InO (I4/mmm); PBEsol; enthalpy of formation -1.36 eV/atom
PbAlI5 (P4/n); r2SCAN+rVV10; electron effective mass 0.27 m0
SrLuCu<sub>2</sub>Sb<sub>2</sub> (P-3m1); r2SCAN; D<sub>calc</sub> 7.50 g/cm3; decomposition energy (negative if stable) 89 meV atom⁻¹; atomisation energy per atom 3.90 eV/atom; total DOS at the Fermi energy 0.38 per eV per atom
ScMgCu2 (Fm-3m); PBEsol; net magnetization 0.00 μ_B/atom
Rb(AsF<sub>3</sub>)(BF<sub>4</sub>) (P1), gap: G0W0; the Bethe-Salpeter equation (on r2SCAN's bands, from G0W0's gap); calculated first bright exciton energy (based on the G0W0 gap) 7.97 eV
NaTaNbSe<sub>4</sub> (P3m1); r2SCAN; square root of the Fermi-surface average of v_F² 3.01 10⁵ m/s; r2SCAN Drude plasma frequency averaged in the layer plane 2.72 eV
NaH (P6<sub>3</sub>/mmc); r2SCAN+rVV10; mean atomic volume 16.2 Å³/atom; vs measured: NaH (Fm-3m): volume 14.53 Å³/atom (diffraction)
MgPt2Ga (Fm-3m); r2SCAN; solar absorptance of a flat surface 30 %; plasmonic quality factor −ε<sub>1</sub>/ε<sub>2</sub> at 800 nm 1.94; optical reflectivity at a wavelength of 800 nm 81 %; daylight transmittance at a film thickness of 10 nm 46 %; reflectance contrast between polarisations at 800 nm 0 points
GeNCl (Pmmn); HSE06; calculated VBM–CBM gap 3.12 eV
Na<sub>3</sub>NbO<sub>4</sub> (P1); r2SCAN (remark: without LO-TO splitting); top zone-centre optical mode 771 cm^-1
Li<sub>3</sub>PS<sub>4</sub> (I-43m); r2SCAN; mean atomic volume 17.9 Å³/atom
Na<sub>2</sub>TiO<sub>3</sub> (C2/m); r2SCAN; ε<sub>∞</sub> 3.60; lowest optical phonon frequency at Γ 81 cm^-1; highest phonon frequency at Γ with the non-analytical term correction 840 cm^-1; ω<sub>min</sub> of the polar optical modes 81 cm^-1; static birefringence Δn(0) 7.58
NaPbSb (P63mc); r2SCAN+rVV10; D<sub>calc</sub> 6.17 g/cm3; decomposition energy (negative if stable) -3 meV atom⁻¹; atomisation energy per atom 2.64 eV/atom
OsP<sub>2</sub> (Pnnm), temperature: 300; Boltzmann equation in PET-MAD, on a structure that the potential relaxed and DFT didn't; wave-like tunneling fraction of κ<sub>L</sub> at 300 K from the Boltzmann transport equation with a machine learning potential 0.0 %; 4-phonon scattering normalised by total scattering for heat-transporting modes at 300 K (phonon Boltzmann equation, MLFF) 2 %; MLIP-BTE mean free path Λ<sub>50</sub> at 50% thermal conductivity accumulation at 300 K 174.7 nm
CsNbWO6 (Cc); HSE06; enthalpy of formation -2.46 eV/atom
YSeS (P2<sub>1</sub>/c); r2SCAN+rVV10, from the optical spectrum; plasma frequency of the Drude term 2.10 eV
PbSb2O6-type CaSb<sub>2</sub>O<sub>6</sub>; HSE06; calculated lowest direct bandgap 5.12 eV
BaSr<sub>2</sub>Ca (F-43m); r2SCAN; calculated VBM–CBM gap 0.00 eV
chalcopyrite CdGeAs2 (I-42d); r2SCAN; D<sub>calc</sub> 5.50 g/cm3; decomposition energy (negative if stable) -22 meV atom⁻¹; atomisation energy per atom 2.82 eV/atom; vs measured: density 5.6 g/cm³ (chalcopyrite, 298 K, crystalline)
CaZrF6 (P42/m); r2SCAN; total (electronic + ionic) dielectric constant 17.0
CsRbPb<sub>2</sub>F<sub>6</sub> (Pmc2<sub>1</sub>); r2SCAN; enthalpy of formation -2.69 eV/atom
K2Li3InO4 (P21/c); r2SCAN; net magnetization 0.00 μ_B/atom
La<sub>2</sub>Tl<sub>2</sub>Te (P6<sub>3</sub>/mmc); r2SCAN+rVV10; enthalpy of formation -1.03 eV/atom
Li<sub>3</sub>RhPd (R-3m); r2SCAN; mean atomic volume 13.6 Å³/atom
LaBiO3 (P3m1); r2SCAN; calculated lowest direct bandgap 3.61 eV
La<sub>2</sub>SeI (R-3m); r2SCAN+rVV10; calculated VBM–CBM gap 0.00 eV
WCrP<sub>2</sub> (P6<sub>3</sub>/mmc), wavelength: 633, thickness: 10; PBEsol; optical reflectivity at a wavelength of 633 nm 46 %; plasmonic quality factor −ε<sub>1</sub>/ε<sub>2</sub> at 633 nm 0.00; lightness index L* 73; a* -1; b* 6; C* 6
CaZnPb (P6<sub>3</sub>mc); r2SCAN; solar absorptance of a flat surface 43 %; plasmonic quality factor −ε<sub>1</sub>/ε<sub>2</sub> at 532 nm 0.31; optical reflectivity at a wavelength of 532 nm 70 %; daylight transmittance at a film thickness of 10 nm 8 %; reflectance contrast between polarisations at 532 nm 9 points; principal plasma energy ratio ħω_p,mid/ħω_p,max 1
ThNiH4 (F-43m); r2SCAN; enthalpy of formation -0.44 eV/atom
Sr<sub>3</sub>O(O<sub>2</sub>)<sub>2</sub> (Imm2); r2SCAN; mean atomic volume 15.2 Å³/atom
Ba<sub>2</sub>RuH<sub>6</sub> (Fm-3m); r2SCAN+rVV10; pressure coefficient of the mean refractive index 11.28 10⁻³ per GPa; maximum stress-optic constant C 11.94 per TPa; maximum M<sub>2</sub> (longitudinal acoustic mode) 9.49 10⁻¹⁵ s³/kg; Brillouin figure (n⁷p²/ρv)_max 158 10⁻⁹ m² s/kg
gamma-glycine (C<sub>2</sub>H<sub>5</sub>O<sub>2</sub>N), element: N; r2SCAN; V<sub>zz</sub>(N) 2.45 10²¹ V/m²; asymmetry parameter of the electric field gradient at the nitrogen site 0.36; quadrupole coupling constant (QCC) of ¹⁴N 1.213 MHz; ν_+(¹⁴N) 1.019 MHz